Computed values

compound & space group & system & functional & remark & energy of formation [eV per atom] & observed \\
\hline
Ca1 Li2 S6 Y3 & C2/m & - & DFT-LDA & doubtful: it includes the strain energy of another functional's geometry & -2.1 & - \\
Ag2 In1 S4 Sc1 & P2/m & - & HSE & - & -0.9 & - \\
TiNbNiAl5 & P2 & - & r²SCAN & - & -0.4 & - \\
Cd2Sn2AsSb3 & C2 & - & rSCAN & doubtful: it includes the strain energy of another functional's geometry & -0.1 & - \\
ordered AlSiTe$_{0.5}$Se$_{0.5}$ & P2/m & - & r²SCAN+rVV10 & - & -0.4 & - \\
TiCu2Al & Pm-3m & - & SevenNet-l3i5 (machine-learned potential) & - & -0.2 & - \\
Ga1 Ir1 Li1 Ni1 & F-43m & - & GGA-PBEsol & - & -0.3 & - \\
Li2 Pt1 Sr1 & Cmcm & - & GGA-PBEsol & - & -0.4 & - \\
Ag2 Au5 V1 & I4/mmm & - & HSE & doubtful: it includes the strain energy of another functional's geometry & -0.1 & - \\
VS2H & R3m & - & HSE06+D3(BJ) & - & -0.8 & - \\
Co2 Cu5 & R-3m & - & r²SCAN & - & 0.0 & - \\
rutile germanium(IV) oxide & - & - & HSE & doubtful: two programs disagree under PBEsol & -1.7 & formation enthalpy -580.1 kJ/mol (298.15 K) \\
Au2CdSnS4 & Pmn21 & - & PET-OMat-S (machine-learned potential) & - & -0.3 & - \\
Co5 Ir1 Pt2 & Amm2 & - & r²SCAN+rVV10 & doubtful: it includes the strain energy of another functional's geometry & -0.1 & - \\
Ba2GeTe3 & P-3m1 & - & r²SCAN & - & -1.3 & - \\
Hg1 Li2 Se4 Si1 & Ama2 & - & r²SCAN & - & -0.8 & - \\
YCdAl & P63/mmc & - & GGA-PBEsol & - & -0.4 & - \\
Br5 Cl1 Cs2 Zr1 & I4mm & - & GGA-PBEsol & - & -1.9 & - \\
Ni2 O6 Sn1 Zr1 & R3 & spin-polarized, FM & r²SCAN & - & -2.1 & - \\
Nb4 Ni3 Rh1 & Pmmm & - & HSE & - & -0.2 & - \\
C1 P3 Ta8 & P422 & - & GAM & - & -0.5 & - \\
Ga1 O3 Sc1 & R3m & - & GGA-PBEsol & - & -2.5 & - \\
molybdenum monoarsenide & P6$_{3}$/mmc & - & HSE & - & -0.3 & - \\
2H-indium monoarsenide & - & - & HSE & - & -0.4 & InAs (F-43m): formation enthalpy -13.5 kcal/mol, or -0.293 eV/atom (298 K) \\
Cu1 Nb1 Pt1 W1 & Pmm2 & - & WC & doubtful: it includes the strain energy of another functional's geometry & -0.1 & - \\
auric bromide & P2$_{1}$/c & - & rev-vdW-DF2 & - & -0.4 & formation enthalpy -53.26 kJ/mol, or -0.138 eV/atom (298 K) \\
BeHg6Te7 & R3 & - & HSE & - & -0.3 & - \\
Ni6 Pd2 Pt1 & C2/m & - & MACE-MPA-0 (machine-learned potential) & - & 0.0 & - \\
Co3 Fe1 Mn1 Ni3 & P4mm & - & SCAN & doubtful: it includes the strain energy of another functional's geometry & -0.1 & - \\
Pt1 S1 Se3 V1 & P3m1 & - & r²SCAN & doubtful: it includes the strain energy of another functional's geometry & -0.6 & - \\
Mn4 Ti1 W1 & P-3m1 & - & GGA-PBEsol & - & -0.2 & - \\
C$_{5}$H$_{8}$S$_{3}$ & C2/c & - & rVV10 & - & -0.1 & - \\